Calculated properties

Fe₅CoB₂ (space group C2/m, no. 12); DFT-r2SCAN; average volume per atom: 10 Å³ per atom
Fe(OH)₂Cl (space group C2/m, no. 12); r2SCAN+rVV10; net magnetization: 0.0 μ_B/atom
CuNi₆O₈ (space group Immm, no. 71); DFT-r2SCAN; average volume per atom: 9 Å³ per atom
SrFe₂O₄ (space group Ama2, no. 40); r2SCAN+U; largest atomic magnetic moment: 3.67 Bohr magnetons; saturation magnetization: 0.00 T; energy of the lowest non-ferromagnetic order relative to the ferromagnetic state: -305 meV per magnetic atom
layered double perovskite Cs₄CdSb₂Cl₁₂; r2SCAN+rVV10; average volume per atom: 31 Å³ per atom
VO₂ (space group Pbcn, no. 60); DFT-r2SCAN; average volume per atom: 10 Å³ per atom; vs experimental value: VO2 (P21/c): volume 9.84 Å³/atom (diffraction)
BiTeCl (space group P3m1); r2SCAN+D4; net magnetization: 0.0 μ_B/atom
Rb₃Fe₃Cl₁₃ (space group P2, no. 3); r2SCAN+rVV10; D_calc: 2.62 g/cm3; energy above the convex hull of competing phases: 55 meV atom⁻¹; E_coh per atom: 3.29 eV atom⁻¹
GeC4F2 (space group P21); r2SCAN+rVV10; net magnetization: 0.0 μ_B/atom
La₂Zr₂As₂O₃ (space group I4/mmm, no. 139); DFT-r2SCAN; net magnetization: 0.0 μ_B/atom
HfICl (space group C2/m, no. 12); r2SCAN+rVV10; average volume per atom: 26 Å³ per atom
BaTiF6 (space group P42/mcm); the learned potential PET-MAD, at its own relaxed structure and not DFT's; equilibrium volume predicted by a machine-learned interatomic potential: 15.82 Å³ per atom; ML-potential energy of formation for structures optimised with the same potential: -3.955 eV atom⁻¹; machine-learned force field energy above the hull of competing phases at MLFF-optimised geometries: 42 meV atom⁻¹
Cs₁₀Cu₉Br₆Cl₁₄ (space group Cmm2, no. 35); DFT-r2SCAN; calculated band gap: 0.5 eV
RaS·2H₂O (space group P4mm, no. 99); r2SCAN+rVV10; D_calc: 4.67 g/cm3; energy above the convex hull of competing phases: -32 meV atom⁻¹; E_coh per atom: 3.88 eV atom⁻¹
orthorhombic BiSbSe₃ (space group Pnma, no. 62); r2SCAN+D4; formation energy: -0.4 eV atom⁻¹
TlSi2BTe6 (space group P1); r2SCAN+rVV10; net magnetization: 0.0 μ_B/atom
Sb₇AsO₁₂ (space group R3m, no. 160); DFT-r2SCAN; D_calc: 5.18 g/cm3; energy above the convex hull of competing phases: 4 meV atom⁻¹; E_coh per atom: 4.09 eV atom⁻¹
VSiB (space group Cmcm, no. 63); DFT-r2SCAN; modulus of rigidity (G): 204 GPa; modulus of elasticity: 476 GPa
Fe₇O₉F₃ (space group P1, no. 1); r2SCAN+U; D_calc: 4.76 g/cm3; energy above the convex hull of competing phases: 42 meV atom⁻¹
cubic ZrOS; DFT-PBE; B0: 131 GPa
Ta₃I₄Cl₃ (space group Pa3̄, no. 205); DFT-HSE06; calculated direct gap Eg^dir: 1.72 eV
Lu2O2Se (space group P-3m1); DFT-r2SCAN; D_calc: 9.37 g/cm3; energy above the convex hull of competing phases: -75 meV atom⁻¹; E_coh per atom: 6.69 eV atom⁻¹
CsAu3Sb2 (space group R-3m); DFT-r2SCAN; average volume per atom: 41 Å³ per atom
KNbTeO₆ (space group Imma, no. 74); r2SCAN+rVV10; formation energy: -2.1 eV atom⁻¹